Simulation summary

B2NP (space group P-4m2), at 4 GPa by HSE → lattice constant a 2.868 Å, lattice constant c 4.106 Å, density 3.274 g/cm³, mean distance to the nearest neighbour 1.717 Å, shortest distance from P to its first shell of neighbours 1.875 Å, longest distance from P to its first shell of neighbours 1.875 Å
MgCd3O4 (space group Pmmm) by PBEsol+SOC → theoretical band gap 0.00 eV
high-pressure clinoenstatite (MgSiO3) (space group C2/c), at 8 GPa by rigid-ion Morse (force field) → volume 9.8 Å³ per atom; vs experiment: MgSiO3 (Pbca) at ambient pressure: volume = 10.39 Å³/atom (diffraction)
CuGeF6 (space group P-1, triclinic) by HSE → theoretical band gap 4.54 eV